Calculated properties

Calculations on wurtzite AsGa (uniaxial strain ε = +3.6% along [11-20]) with PBEsol yield a volume per atom of 23.1 A^3/atom. Experimentally, unstrained AsGa (F-43m) has a volume of 22.59 Å³/atom (diffraction).
With revTPSS, we obtain for Ba2ScNbO6 (P4/mmm) an orientationally averaged effective hole mass (harmonic average) of 1.580 m₀.
Calculations on Mo₃N₄Ta (#164) with PET-OMat-S (machine-learned potential) (remark: without LO-TO splitting) yield a highest-frequency Γ mode without LO–TO splitting of 590 cm-1.
Calculations on KLiTa2O6 (R32) with PBE yield a calculated band gap of 2.61 eV.
With GLLB-SC, we obtain for a 2D sheet of Ge₂S₃Se₅Sn₂ (under an in-plane biaxial strain of +1.2%) an electron band mass of 0.38 m₀.
Calculations on Ba₃O₉SnTi₂ (#38) (uniaxial strain ε = +2.4% along [001]) with rigid-ion Morse (force field) (remark: doubtful) yield a total energy per atom referenced to zero strain of 5.387 meV atom⁻¹ and an applied uniaxial stress (σ > 0 for tension) of 5.393 GPa.
Calculations on AsCa₄Sn (#107) with PBE+D3 (remark: without LO-TO splitting) yield a highest-frequency Γ mode without LO–TO splitting of 234 cm-1.
Calculations on Cd2SiO4 (I-42d) with PBEsol yield a calculated minimum direct band gap of 1.492 eV.
Calculations on Ba2LaNbO6 (C2/m) (+1.5% biaxial strain in the (010) plane) with AM05 yield an electron band mass of 0.76 m₀.
With LDA, we obtain for BrCsF₂Tl (#44) (uniaxial strain ε = +2% along [001]) a volume per atom of 25.2 A^3/atom.
Calculations on C15 Bi₂K with PBE (remark: doubtful: it includes the strain energy of another functional's geometry) yield an enthalpy of formation of -0.28 eV per atom.
With PET-OMAD-S (machine-learned potential), we obtain for Ga3AlP3Sb (Pmm2) (remark: without LO-TO splitting) a highest-frequency Γ mode without LO–TO splitting of 411 cm-1.
Calculations on Cr2MoN3 (Immm) with LDA yield an enthalpy of formation of -0.60 eV per atom.
Calculations on a 2D sheet of Cl₃Ga₄N₃ with GLLB-SC yield an orientationally averaged effective hole mass (harmonic average) of 2.414 m₀.
With GLLB-SC, we obtain for H₃Mg₃N (#221) an electron band mass of 0.49 m₀.
With SevenNet-0 (machine-learned potential), we obtain for IrIn6Si2O8 (Fm-3m) (-2.4% biaxial strain in the (001) plane) a total energy per atom referenced to zero strain of 5.000 meV atom⁻¹ and a ⟨σ_∥⟩ (tension positive) of -1.851 GPa.